Computed values

Calculations on lithium fluoride (Fm-3m, No. 225) (uniaxial [001] strain of +1.5%, laterally clamped) with WC (remark: doubtful) yield a hole mass (harmonic mean over directions) of 2.280 m_e.
With DFT-LDA, we obtain for wurtzite AlN (P63mc) a hole mass (harmonic mean over directions) of 0.667 m_e.
Calculations on B4 magnesium selenide with PBE+D3(BJ) yield a hole mass (harmonic mean over directions) of 0.511 m_e.
With RPBE, we obtain for Li8SeO3 (Pm-3m, No. 221) (remark: doubtful) a hole mass (harmonic mean over directions) of 0.940 m_e.
With PBEsol+SOC, we obtain for rock salt barium selenide (Fm-3m, No. 225) (ε_[110] = -0.5%, uniaxial) a hole mass (harmonic mean over directions) of 0.400 m_e.
Calculations on Bi2O2Se (I4/mmm) (+0.75% biaxial strain in the (001) plane) with PW91 yield a hole mass (harmonic mean over directions) of 0.495 m_e. In experiments on unstrained Bi2O2Se (I4/mmm), the hole mass is 0.3 m_e (single crystal, transverse, ARPES).
With DFT-LDA, we obtain for Rb2O6IBr (R3m) a hole mass (harmonic mean over directions) of 1.008 m_e, a shear modulus (Hill average) of 22.56 GPa, a Young's modulus (Hill average) of 55.70 GPa, an elastic constant C11 of 68.90 GPa, an elastic constant C12 of 20.83 GPa and an elastic constant C13 of 21.59 GPa.
Calculations on MgGeO2 (R-3m, No. 166) with LDA (VWN) yield a hole mass (harmonic mean over directions) of 0.511 m_e.
Calculations on zinc blende indium phosphide with GGA-PBEsol yield a hole mass (harmonic mean over directions) of 0.112 m_e, a shear modulus (Hill average) of 31.99 GPa, a Young's modulus (Hill average) of 82.64 GPa, an elastic constant C11 of 93.25 GPa, an elastic constant C12 of 52.50 GPa and an elastic constant C44 of 43.30 GPa. Experiment gives InP (F-43m) a hole mass of 0.64 m_e, a shear modulus of 33 GPa, a Young's modulus of 86 GPa, a C11 of 102.2 GPa (zinc blende, 300 K), a C12 of 57.6 GPa (single crystal, 298 K) and a C44 of 45.6 GPa.
With PBEsol+D3, we obtain for rutile magnesium fluoride (ε_[001] = +1%, uniaxial) a hole mass (harmonic mean over directions) of 2.946 m_e, an energy relative to the unstrained cell of 0.573 meV/atom and a uniaxial stress, positive in tension of 1.655 GPa.
With r²SCAN, we obtain for GaBNP (P3m1, No. 156) ((0001) in-plane biaxial strain of +1.5%) a hole mass (harmonic mean over directions) of 0.381 m_e, an energy relative to the unstrained cell of 7.104 meV/atom and a mean in-plane stress, positive in tension of 6.146 GPa.
With AM05, we obtain for sodium azide (R-3m, No. 166) a hole mass (harmonic mean over directions) of 2.380 m_e.
Calculations on ordered Sc0.5Al0.5N (P3m1, No. 156) ((0001) in-plane biaxial strain of -1.5%) with GGA-PBE yield a hole mass (harmonic mean over directions) of 2.585 m_e, an energy relative to the unstrained cell of 4.371 meV/atom and a mean in-plane stress, positive in tension of -3.721 GPa.
With PBEsol+D3(BJ), we obtain for 2H-SnS2 (P-3m1) (+1% biaxial strain in the (0001) plane, other dimensions held) a hole mass (harmonic mean over directions) of 0.409 m_e.
With revPBE+D3, we obtain for 3C-silicon carbide ((110) in-plane biaxial strain of +1%) a hole mass (harmonic mean over directions) of 0.504 m_e, an energy relative to the unstrained cell of 3.709 meV/atom and a mean in-plane stress, positive in tension of 5.534 GPa. In the lab, unstrained SiC (3C, F-43m) shows a hole mass of 0.45 m_e.
With mBJ, we obtain for cassiterite (tin dioxide) ((001) in-plane biaxial strain of +1.5%) a hole mass (harmonic mean over directions) of 1.779 m_e.